Simulation summary

chalcopyrite copper gallium sulfide (I-42d) by vdW-DF3-opt2 => volume 18.8 Å^3/atom [measured: volume 18.75 Å³/atom (diffraction)]
L12 Cu₃Pt by DFT (LDA) => volume 11.9 Å^3/atom
orthorhombic O₆RbTe₂Y (Pnma) by revPBE => volume 20.9 Å^3/atom [measured: volume 17.90 Å³/atom (298 K, diffraction)]
chalcopyrite silver indium sulfide by vdW-DF3-opt2 => volume 24.5 Å^3/atom [measured: volume 24.16 Å³/atom (diffraction)]
monoclinic BiP₂S₇Tl₂ (C2/c) by DFT (LDA) => volume 23.7 Å^3/atom [measured: volume 25.30 Å³/atom (175 K, diffraction)]
rhombohedral nickel carbonate (R-3c) by PBEsol, at 300 K with vibrations, on the crystal relaxed again in that => volume 8.9 Å^3/atom [measured: volume 9.05 Å³/atom (diffraction)]
orthorhombic Cl₃HgTl (Pnma) by DFT (LDA) => volume 24.6 Å^3/atom
hexagonal yttrium disilicide by PBE+D3 => volume 18.4 Å^3/atom [measured: volume 17.71 Å³/atom (diffraction)]
monoclinic sodium trititanate (P2₁/m) by HSE06+D3 => volume 11.6 Å^3/atom [measured: volume 12.16 Å³/atom (diffraction)]
AuTeI (P21/c) by DFT (LDA) => volume 30.6 Å^3/atom [measured: volume 32.36 Å³/atom (diffraction)]
trigonal As₂Mn₂Sr (P-3m1) by revPBE+D3 => volume 21.3 Å^3/atom
rhombohedral boron subphosphide (R-3m) by optB88-vdW => volume 8.8 Å^3/atom